Computed values

With HSE06, we obtain for ordered Li2Mg0.5Zn0.5Si0.5Ge0.5O4 (space group Pm) (at 6 GPa) a calculated direct band gap of 6.120 eV.
With PBE+U, we obtain for O9Pb3Ti2Zr (space group P4mm) (+2.25% biaxial strain in the (001) plane) a direction-averaged hole mass m_h (harmonic mean) of 0.579 mₑ.
With revTPSS, we obtain for Co2PdNi (space group Cmmm) a calculated band gap of 0.00 eV.
Calculations on ordered Hf0.25Ti0.75Se2 (space group P-4m2) (at 1 GPa) with r2SCAN yield a mean atomic volume of 21.8 Å³/atom.
With PET-MAD-S 1.6 (machine-learned potential), we obtain for AlB4Nb (space group Pmmm) a mean atomic volume of 8.9 Å³/atom.
With PET-OMat-S (machine-learned potential), we obtain for CaGe (space group Cmcm) (remark: without LO-TO splitting) a highest optical phonon frequency at Γ of 217 1/cm.
With HSE06@PBE, we obtain for ordered WS1.75Se0.25 (space group P3m1) (+2.4% biaxial strain in the (0001) plane) a calculated band gap of 0.94 eV.
Calculations on SnWS4 (space group Imma) (+1% biaxial strain in the (001) plane) with PET-OMAD-S (machine-learned potential) yield a strain-induced change in total energy of 1.013 meV/atom and a mean biaxial stress (tension positive) of 0.722 GPa.
With PET-OMAD-S (machine-learned potential), we obtain for AlGaInP3 (space group P3m1) an enthalpy of formation of -0.37 eV/atom.
Calculations on Ba2BiO6Y (space group P4/mmm) with MACE-MPA-0+D3(BJ) (machine-learned potential) yield a mean atomic volume of 16.2 Å³/atom. Experimentally, Ba2BiO6Y (Fm-3m) has a volume of 15.73 Å³/atom (diffraction).
With PBEsol, we obtain for Sr3Ru2S7 (space group C2/m) an average Ru-site bond length (5 nearest neighbors) of 2.301 Å.
Calculations on Zr2HfCN2 (space group I4/mmm) with PBEsol yield a mean atomic volume of 12.0 Å³/atom.
Calculations on Nb2O10TaV (space group P4mm) with SevenNet-l3i5 (machine-learned potential) (remark: without LO-TO splitting) yield a highest optical phonon frequency at Γ of 973 1/cm.
With PBE, we obtain for a sheet of WVS2Te2 (remark: doubtful) a work function φ of 4.63 eV.
With HSE06@PBE, we obtain for Sn4S5Se3 (space group R3m) (+1.6% biaxial strain in the (0001) plane, other dimensions held) a calculated direct band gap of 1.387 eV. Experiment gives unstrained SnS1.25Se0.75 (alloy, P-3m1) an optical gap of 1.71 eV (300 K, piezoreflectance).
Calculations on InNiPd2 (space group F-43m) (at 6 GPa) with LAK yield a density of states N(E) averaged over approximately E_F ± 0.2 eV of 0.437 states/eV per atom and a Fermi velocity averaged over the Fermi surface of 5.855 10⁵ m/s.
Calculations on CoCu (space group P-6m2) with MACE-MPA-0 (machine-learned potential) (remark: without LO-TO splitting) yield a highest optical phonon frequency at Γ of 245 1/cm.
With LDA, we obtain for AlGaInSb3 (space group Cm) an average electron effective mass of 0.03 mₑ.
With WC, we obtain for copper(I) fluoride (space group P6_3/mmc) (remark: doubtful) a density of states N(E) averaged over approximately E_F ± 0.2 eV of 0.476 states/eV per atom.
With PBE+rVV10L, we obtain for CN3TaV2W (space group P3m1) (remark: doubtful: it includes the strain energy of another functional's geometry) an enthalpy of formation of -0.73 eV/atom.
Calculations on Nb5W3 (space group Cmm2) with r2SCAN yield a density of states N(E) averaged over approximately E_F ± 0.2 eV of 0.882 states/eV per atom.
Calculations on Li7Sn2 (space group Cmmm) with PET-OMAD-S (machine-learned potential) yield a mean atomic volume of 17.2 Å³/atom. Experiment gives it a volume of 17.84 Å³/atom (diffraction).
Calculations on Sb2Se2Te (space group R-3m) (+2% biaxial strain in the (0001) plane) with PBE+D3(BJ) yield an a-axis lattice constant of 4.191 Å, a unit-cell edge length c of 27.95 Å, a crystal density of 6.199 g/cm³, a mean NN distance of 2.899 Å, a shortest bond length from Te to its first coordination sphere of 3.149 Å and a d_max from Te to its first coordination shell of 3.149 Å. Measurements on unstrained Sb2Se2Te (tetradymite type, R-3m) find a = 4.105 Å.
With PBEsol, we obtain for N2NbTi (space group P4/mmm) (on the lattice of HfNbN2) a calculated band gap of 0.00 eV.